{"formula": "ZnAg₃", "sg": "Pm-3m", "xc": "PET-OMat-S (machine-learned potential)", "remark": "without LO-TO splitting", "highest Γ-point phonon frequency [cm⁻¹]": 160}
{"formula": "hcp Fe", "sg": "P63/mmc", "case": "+0.75% biaxial strain in the (10-10) plane", "xc": "SevenNet-0 (machine-learned potential)", "remark": "without LO-TO splitting", "highest Γ-point phonon frequency [cm⁻¹]": 190}
{"formula": "ZrGeO₄ (zirconium orthogermanate)", "sg": "I-4m2", "xc": "rigid-ion Morse (force field)", "remark": "doubtful: it relaxed to a cell whose proportions differ from the given one's by over 8%; without LO-TO splitting", "highest Γ-point phonon frequency [cm⁻¹]": 981, "expt.": "ZrGeO4 (I41/a): highest zone-centre phonon = 802 cm⁻¹ (powder, Raman spectroscopy)"}
{"formula": "SnAlBa", "sg": "P-6m2", "case": "on the lattice of BaAlGe", "xc": "PET-MAD-S 1.6 (machine-learned potential)", "remark": "without LO-TO splitting", "highest Γ-point phonon frequency [cm⁻¹]": 399}
{"formula": "TiTaN₂", "sg": "P4/mmm", "case": "+1.6% biaxial strain in the (001) plane", "xc": "LDA", "remark": "without LO-TO splitting", "highest Γ-point phonon frequency [cm⁻¹]": 570}
{"formula": "InGa2Sb2As", "sg": "Imm2", "case": "on the lattice of InAl2Sb2As", "xc": "PBEsol", "remark": "without LO-TO splitting", "highest Γ-point phonon frequency [cm⁻¹]": 244}
{"formula": "CdBr₂ (cadmium dibromide)", "case": "atomically thin sheet", "xc": "PET-MAD-S 1.6 (machine-learned potential)", "remark": "without LO-TO splitting", "highest Γ-point phonon frequency [cm⁻¹]": 171}
{"formula": "WMoS4", "sg": "P-6m2", "case": "+1.5% uniaxial strain along [0001]", "xc": "rev-vdW-DF2", "remark": "without LO-TO splitting", "highest Γ-point phonon frequency [cm⁻¹]": 459}
{"formula": "Sb₂SeTe₂", "case": "atomically thin sheet, +3% biaxial strain in its plane", "xc": "PBEsol", "remark": "without LO-TO splitting", "highest Γ-point phonon frequency [cm⁻¹]": 172}
{"formula": "WS₂ (tungsten(IV) sulfide)", "sg": "P6₃/mmc", "xc": "LDA", "remark": "without LO-TO splitting", "highest Γ-point phonon frequency [cm⁻¹]": 441, "expt.": "highest zone-centre phonon = 438 cm⁻¹ (at 300 K, by infrared reflectance, on a pressed pellet)"}
{"formula": "alpha-cristobalite silicon(IV) oxide", "sg": "P4₁2₁2", "case": "at 3 GPa", "xc": "PBEsol", "remark": "without LO-TO splitting", "highest Γ-point phonon frequency [cm⁻¹]": 1145, "expt.": "SiO2 (P41212) at ambient pressure: highest zone-centre phonon = 1196 cm⁻¹ (powder, infrared spectroscopy)"}
{"formula": "Ga₂InPAs₂", "sg": "P3m1", "case": "+1% uniaxial strain along [11-20]", "xc": "GFN1-xTB (tight binding)", "remark": "without LO-TO splitting", "highest Γ-point phonon frequency [cm⁻¹]": 332}
{"formula": "β-quartz germanium(IV) oxide", "sg": "P6₂22", "xc": "PBE", "remark": "without LO-TO splitting", "highest Γ-point phonon frequency [cm⁻¹]": 974, "expt.": "GeO2 (rutile-type, P42/mnm): highest zone-centre phonon = 873 cm⁻¹ (300 K, micro-Raman spectroscopy)"}
{"formula": "cubic strontium zirconium trioxide", "sg": "Pm-3m", "xc": "PBE", "remark": "without LO-TO splitting", "highest Γ-point phonon frequency [cm⁻¹]": 539}
{"formula": "WO₃ (tungstia)", "sg": "P-42₁m", "xc": "PBE", "remark": "without LO-TO splitting", "highest Γ-point phonon frequency [cm⁻¹]": 1015}
{"formula": "ordered TiGe₀.₂₅Si₀.₇₅", "sg": "R3", "xc": "PET-OMat-S (machine-learned potential)", "remark": "without LO-TO splitting", "highest Γ-point phonon frequency [cm⁻¹]": 381}